First-principles data

* TiAl2 [Cmmm], (100) surface, 3.9 Å film: DFT (r2SCAN) average DOS within approximately ±0.2 eV of the Fermi level 0.666 states/eV per atom
* PbCdTe2 [R-3m], (11-20) surface, 4.4 Å film: DFT (r2SCAN) ionization potential 5.06 eV
* tetragonal B2CNi2Y [I4/mmm, No. 139], (1 0 0)-oriented surface, 7.0 Å film: DFT (PBEsol) avg. NN distance r_NN 1.823 Å, extent of the slab's atomic coordinates along the surface normal 5.442 Å, minimum interatomic distance 1.458 Å
* orthorhombic Rb2Se3 [Cmc2_1, No. 36], (1 1 0)-oriented surface, 12.5 Å film: PET-OMAD-S (machine-learned potential) surface energy σ 0.17 J/m2
* rhombohedral ordered Hf0.75Zr0.25N [R-3m, No. 166], (11-20)-oriented surface, 6.4 Å film: DFT (PBEsol) surface energy σ 3.03 J/m2
* monoclinic ordered GaSe0.75S0.25 [Cm, No. 8], 2D form, 1 layer: DFT (LDA) theoretical band gap E_g 2.13 eV
* orthorhombic ordered Mg0.5Cd0.5B2H8 [Cmm2, No. 35]: DFT (r2SCAN) electron band mass 0.57 m_0
* orthorhombic ordered CsPbCl1.5I0.5Br [Pmm2, No. 25]: DFT (LDA) (remark: doubtful: the cell and its end members may not have kept one structure) formation energy referenced to the Pmmm phases of Cs2Pb2Cl3Br3 and Cs2Pb2Cl3I3 2.758 meV atom⁻¹
* cubic BrNa3O [Pm-3m, No. 221]: PW91 directionally averaged hole effective mass (harmonic mean) 1.506 m_0
* monoclinic ordered LiAl0.5Ga0.5O2 [Pc, No. 7]: DFT (r2SCAN) E_f -2.64 eV atom⁻¹
* Cs2AgTaS4 [Fddd]: DFT (PBEsol) lattice parameter a 5.876 Å, length of lattice vector b 14.07 Å, length of lattice vector c 24.40 Å, density ρ 4.496 g/cc, avg. NN distance r_NN 2.627 Å, average distance between Ag and its 4 nearest neighbours 2.516 Å; vs experiment: a = 5.976, b = 14.098, c = 24.61 Å (diffraction, on the paper's own axes)
* tetragonal GeNiPd [P4/nmm, No. 129]: DFT (PBEsol) average DOS within approximately ±0.4 eV of the Fermi level 0.205 states/eV per atom
* L11 CuNi, Li on the Ni site (Li_Ni), 25% Li: DFT (PBEsol) lattice parameter a 2.486 Å, length of lattice vector c 12.15 Å, average bond length at the dopant site (12 nearest neighbors) 2.484 Å, volumetric strain based on volume per atom 0.725 %
* rock-salt PbTe [Fm-3m]: DFT (LDA) average volume per atom 32.1 A^3/atom; vs experiment: volume 33.36 Å³/atom (120 K, diffraction)
* rutile SnO2 [P42/mnm], (100) surface, 11.9 Å film: DFT (PBEsol) electron affinity (EA) 6.53 eV; vs experiment: SnO2 (P42/mnm): electron affinity 4.45 eV
* monoclinic Al6Co2RhRu3 [P2/m, No. 10], (1 0 0)-oriented surface, 6.2 Å film: DFT (PBEsol) average DOS within approximately ±0.2 eV of the Fermi level 0.915 states/eV per atom
* Ba2AgSb [Fm-3m], (110) surface, 11.6 Å film: DFT (PBE) (remark: doubtful: the gap is so narrow that the bands may be crossed or inverted) theoretical band gap E_g 0.09 eV
* wurtzite CdTe [P63mc], (11-20) surface, 13.8 Å film: SCAN electron affinity (EA) 3.93 eV; vs experiment: CdTe (zinc blende, F-43m): electron affinity 4.28 eV (300 K)
* monoclinic ordered GeS0.5Se0.5 [P2_1/m, No. 11]: rev-vdW-DF2 average layer-to-layer distance 5.397 Å
* trigonal N3TiZr2 [P-3m1, No. 164], Mn on the Ti site (Mn_Ti), 1 in 4: DFT (PBE) average DOS within approximately ±0.4 eV of the Fermi level 0.374 states/eV per atom, spin polarisation near the Fermi level 8.15 %, net magnetic moment of the simulation cell (spin only) 3.914 Bohr magnetons, highest spin moment of any atom 3.884 Bohr magnetons
* monoclinic ordered In0.5Ga0.25Al0.25As0.75P0.25 [Cm, No. 8], (0 1 0)-oriented surface, 4.1 Å film: PET-MAD-S 1.6 (machine-learned potential) surface energy σ 0.56 J/m2
* CaF2, slab model of the (111) surface, about 13 Å thick, with Cl for the outermost F: HSE06@PBE electron affinity (EA) 2.78 eV
* cubic AgPb [Pm-3m, No. 221], (1 1 0)-oriented surface, 12.9 Å film: revPBE work function 3.85 eV
* trigonal Pt2Rh [P-3m1, No. 164], (0001)-oriented surface, 6.8 Å film: DFT (PBEsol) average DOS within approximately ±0.2 eV of the Fermi level 2.182 states/eV per atom